crystal & space group & system & theory & remark & result & measured \\
\hline
Ru$_{3}$Co$_{2}$Al$_{5}$ & R$\bar{3}$m & under 6 GPa pressure & DFT (r2SCAN) & - & lattice constant a 4.100 Å; lattice constant c 25.14 Å; density 7.567 g/cm³; mean distance to the nearest neighbour 2.489 Å; shortest distance from Co to its first shell of neighbours 2.484 Å; longest distance from Co to its first shell of neighbours 2.538 Å & - \\
C14H14N4O6 & P-1 & +2.4% uniaxial strain along [010] & HSE06+D3 & - & lattice constant a 3.703 Å; lattice constant b 7.608 Å; lattice constant c 12.23 Å; density 1.623 g/cm³; mean distance to the nearest neighbour 1.135 Å; shortest distance from O to its first shell of neighbours 1.240 Å & C14H14N4O6 (P-1): a = 3.671, b = 7.603, c = 12.478 Å (single crystal, 100 K, single-crystal X-ray diffraction, on the paper's own axes) \\
Sn6Ge5Si5 & P3m1 & - & DFT (r2SCAN) & - & lattice constant a 4.191 Å; lattice constant c 27.58 Å; density 4.812 g/cm³; mean distance to the nearest neighbour 2.527 Å & - \\
VPt$_{3}$ & Pm$\bar{3}$m & - & DFT-PBEsol & - & lattice constant a 3.868 Å; density 18.25 g/cm³; mean distance to the nearest neighbour 2.735 Å; shortest distance from V to its first shell of neighbours 2.735 Å; longest distance from V to its first shell of neighbours 2.735 Å & a = 3.87 Å (diffraction) \\
Ca4H6BrCl & C2/m & +3% uniaxial strain along [010] & hybrid DFT (HSE06) & - & lattice constant a 15.05 Å; lattice constant b 3.995 Å; lattice constant c 6.649 Å; density 2.619 g/cm³; mean distance to the nearest neighbour 2.417 Å; shortest distance from Cl to its first shell of neighbours 3.020 Å & - \\
Fe$_{2}$Pd$_{2}$Ni$_{3}$ & C2/m & - & DFT-PBEsol & - & lattice constant a 8.195 Å; lattice constant b 3.597 Å; lattice constant c 5.754 Å; density 9.902 g/cm³; mean distance to the nearest neighbour 2.512 Å; β of the conventional cell 98.10 ° & - \\
Ga$_{4}$NP$_{3}$ & P3m1 & +2% uniaxial strain parallel to [1$\bar{1}$00] & DFT (r2SCAN) & - & lattice constant a 3.745 Å; lattice constant c 12.12 Å; density 4.412 g/cm³; mean distance to the nearest neighbour 2.204 Å; shortest distance from N to its first shell of neighbours 1.960 Å; longest distance from N to its first shell of neighbours 2.294 Å & - \\
WSe3O12 & C2 & -1% uniaxial strain along [001] & hybrid DFT (HSE06) & - & lattice constant a 9.581 Å; lattice constant b 7.924 Å; lattice constant c 4.524 Å; density 6.709 g/cm³; mean distance to the nearest neighbour 1.780 Å; shortest distance from O to its first shell of neighbours 1.725 Å & - \\
C$_{6}$H$_{6}$IN & P2$_{1}$/m & - & HSE06+D3 & - & lattice constant a 6.181 Å; lattice constant b 6.743 Å; lattice constant c 8.267 Å; density 2.114 g/cm³; mean distance to the nearest neighbour 1.214 Å; β of the conventional cell 92.90 ° & - \\
15R-ZnS & - & +0.75% uniaxial strain parallel to [0001] & hybrid DFT (HSE06) & - & lattice constant a 3.835 Å; lattice constant c 47.40 Å; density 4.019 g/cm³; mean distance to the nearest neighbour 2.353 Å; shortest distance from Zn to its first shell of neighbours 2.352 Å; longest distance from Zn to its first shell of neighbours 2.364 Å & unstrained ZnS (15R, R3m): a = 3.82, c = 46.8 Å (hexagonal axes); unstrained ZnS (hexagonal, P63mc): density 4.087 g/cm³ (298 K) \\
fluorite-type CoSi$_{2}$ & - & - & DFT (r2SCAN) & - & lattice constant a 5.313 Å; density 5.097 g/cm³; mean distance to the nearest neighbour 2.301 Å & a = 5.35 Å (C1), density 4.9 g/cm³ (300 K) \\
Ti$_{8}$SiGeC$_{4}$S$_{2}$ & Imm2 & under 8 GPa pressure & DFT (r2SCAN) & - & lattice constant a 3.088 Å; lattice constant b 23.79 Å; lattice constant c 5.359 Å; density 5.025 g/cm³; mean distance to the nearest neighbour 2.225 Å; shortest distance from Ti to its first shell of neighbours 2.105 Å & - \\
CsVCl$_{3}$ & P6$_{3}$/mmc & - & DFT (r2SCAN) & doubtful: the run may have ended in a false, metastable or unconverged electronic or spin state & lattice constant a 7.339 Å; lattice constant c 5.770 Å; density 3.581 g/cm³; mean distance to the nearest neighbour 2.700 Å; shortest distance from Cl to its first shell of neighbours 2.461 Å; longest distance from Cl to its first shell of neighbours 2.461 Å & a = 7.228, c = 6.03 Å (diffraction) \\
In$_{3}$Ga$_{3}$P$_{2}$As$_{4}$ & P3m1 & biaxially strained by +2.4% in the (11$\bar{2}$0) plane & DFT (r2SCAN) & - & lattice constant a 4.163 Å; lattice constant c 20.81 Å; density 4.959 g/cm³; mean distance to the nearest neighbour 2.509 Å; shortest distance from Ga to its first shell of neighbours 2.406 Å; longest distance from Ga to its first shell of neighbours 2.546 Å & - \\
LaCe$_{2}$Fe$_{3}$Ge$_{9}$ & Fmm2 & biaxially strained by +0.5% in the (001) plane & DFT (r2SCAN) & - & lattice constant a 6.093 Å; lattice constant b 18.29 Å; lattice constant c 9.871 Å; density 7.491 g/cm³; mean distance to the nearest neighbour 2.446 Å; shortest distance from Ge to its first shell of neighbours 2.245 Å & - \\
Ba$_{4}$TiRu$_{3}$O$_{12}$ & R$\bar{3}$m & under 2.5 GPa pressure & DFT (r2SCAN) & - & lattice constant a 5.699 Å; lattice constant c 28.28 Å; density 6.840 g/cm³; mean distance to the nearest neighbour 2.153 Å; shortest distance from Ba to its first shell of neighbours 2.789 Å; longest distance from Ba to its first shell of neighbours 2.964 Å & - \\
ReS8Ta3 & P-6m2 & under biaxial strain of +3% in the (0001) plane & r2SCAN+D3(BJ) & - & lattice constant a 3.404 Å; lattice constant c 24.07 Å; density 6.774 g/cm³; mean distance to the nearest neighbour 2.470 Å; shortest distance from Ta to its first shell of neighbours 2.483 Å; longest distance from Ta to its first shell of neighbours 2.493 Å & - \\
Zn$_{2}$In$_{2}$GaGe & P1 & biaxially strained by -0.8% in the (001) plane & DFT (r2SCAN) & - & lattice constant a 4.030 Å; lattice constant b 5.233 Å; lattice constant c 6.321 Å; density 7.067 g/cm³; mean distance to the nearest neighbour 2.668 Å; shortest distance from Ga to its first shell of neighbours 2.650 Å & - \\
SnPt$_{3}$S$_{8}$ & C2/m & biaxially strained by +1.2% in the (100) plane & r2SCAN+rVV10 & - & lattice constant a 22.06 Å; lattice constant b 3.621 Å; lattice constant c 6.263 Å; density 6.643 g/cm³; mean distance to the nearest neighbour 2.416 Å; shortest distance from Pt to its first shell of neighbours 2.400 Å & - \\
CoAg$_{2}$Ni$_{6}$Cu$_{6}$ & Fmm2 & under 4 GPa pressure & DFT-PBEsol & - & lattice constant a 3.598 Å; lattice constant b 10.80 Å; lattice constant c 17.55 Å; density 9.819 g/cm³; mean distance to the nearest neighbour 2.443 Å; shortest distance from Ag to its first shell of neighbours 2.511 Å & - \\
hexagonal PtSn & - & - & DFT (r2SCAN) & - & lattice constant a 4.142 Å; lattice constant c 5.481 Å; density 12.80 g/cm³; mean distance to the nearest neighbour 2.748 Å; shortest distance from Sn to its first shell of neighbours 2.756 Å; longest distance from Sn to its first shell of neighbours 2.756 Å & a = 4.111, c = 5.446 Å (niggliite), density 13.18 g/cm³ (niggliite, nickeline group) \\
LuNiGa$_{5}$ & P4/mmm & biaxially strained by +1.5% in the (001) plane & DFT (r2SCAN) & - & lattice constant a 4.250 Å; lattice constant c 6.555 Å; density 8.168 g/cm³; mean distance to the nearest neighbour 2.606 Å; shortest distance from Ni to its first shell of neighbours 2.484 Å; longest distance from Ni to its first shell of neighbours 2.484 Å & - \\
PtCu$_{3}$Al$_{6}$ & P3m1 & biaxially strained by +2.4% in the (0001) plane & DFT (r2SCAN) & - & lattice constant a 4.256 Å; lattice constant c 9.908 Å; density 5.850 g/cm³; mean distance to the nearest neighbour 2.462 Å; shortest distance from Al to its first shell of neighbours 2.410 Å; longest distance from Al to its first shell of neighbours 3.110 Å & - \\
BaFeSbO$_{6}$ & P312 & alternating spin-up and spin-down (0001) planes & DFT (r2SCAN) & - & lattice constant a 5.133 Å; lattice constant c 5.772 Å; density 5.181 g/cm³; mean distance to the nearest neighbour 1.969 Å & - \\